First-principles data

1. MgZn2Se2Te in Cm: DFT-HSE06 V/N 26 Å3/atom
2. Ag2InSe2S in Cc: DFT-r2SCAN V/N 26 Å3/atom
3. MoZr2N3 in P21/m: DFT-r2SCAN V/N 11 Å3/atom
4. PdNi6 in R-3m: DFT-PBEsol V/N 11 Å3/atom
5. Ir3Rh3Pt in R-3: DFT-PBEsol V/N 14 Å3/atom
6. AgZn2AlS4 in I-42m: PET-OMat-S (machine-learned potential) V/N 21 Å3/atom
7. cadmium carbodiimide in R-3m: DFT-PBEsol V/N 13 Å3/atom [measured: volume 13.10 Å³/atom (diffraction)]
8. Mn12Si3Ge in Pm-3m: MACE-MPA-0 (machine-learned potential) V/N 11 Å3/atom
9. Cs2Li3Br5 in C2/m: PET-OMat-S+D3(BJ) (machine-learned potential) V/N 30 Å3/atom
10. NbRhNi in Amm2: DFT-r2SCAN V/N 14 Å3/atom
11. Sc5Si3 in I4/mcm: MACE-MPA-0 (machine-learned potential) V/N 19 Å3/atom
12. Ce2Cu2In in P4/mbm: PET-OMat-S (machine-learned potential) V/N 23 Å3/atom
13. lithium orthogermanate in Cmcm: mBEEF V/N 9 Å3/atom [measured: volume 9.60 Å³/atom (diffraction)]
14. LaBiO2Br2 in P4mm: DFT-r2SCAN V/N 22 Å3/atom
15. Mn2Fe2Co in Fmmm: DFT-PBEsol V/N 11 Å3/atom
16. Ba2PtAuAl4 in Amm2: DFT-r2SCAN V/N 25 Å3/atom
17. CsKSe in P4/nmm: SOGGA11 (remark: doubtful: it relaxed to a cell whose proportions differ from the given one's by over 8%) V/N 50 Å3/atom
18. IrNi6Ag in Fmmm: DFT-PBEsol V/N 12 Å3/atom
19. IrTe5 in C2/m: DFT-r2SCAN V/N 29 Å3/atom
20. Ca2Fe2Ge2N in C2/m: DFT-PBEsol V/N 16 Å3/atom
21. Ti3MoC2N2 in C2: DFT-PBEsol V/N 10 Å3/atom
22. SrTcO3 in C2/m: MACE-MPA-0+D3(BJ) (machine-learned potential) V/N 15 Å3/atom
23. Hf3RuZn2 in P4/mmm: DFT-PBEsol V/N 17 Å3/atom
24. HfZrN2 in P63/mmc: DFT-PBEsol V/N 12 Å3/atom
25. KAuC2 in P42/mmc: DFT-r2SCAN V/N 25 Å3/atom
26. AgCuAl4 in P3m1: SevenNet-l3i5 (machine-learned potential) V/N 16 Å3/atom
27. Cd5STe4 in Imm2: DFT-PBEsol V/N 32 Å3/atom
28. elemental silicon in P43212: optB88-vdW V/N 19 Å3/atom [measured: Si (Fd-3m): volume 20.02 Å³/atom (diffraction)]
29. NaCl-type scandium monophosphide: DFT-PBEsol V/N 18 Å3/atom [measured: volume 18.74 Å³/atom (diffraction)]
30. Ca4Ga8Sn3Ge in I4/mmm: DFT-PBEsol V/N 21 Å3/atom
31. Hf2NbTe6 in C2/m: r²SCAN+rVV10 V/N 30 Å3/atom
32. FePd4Co4 in C2/m: DFT-PBEsol V/N 13 Å3/atom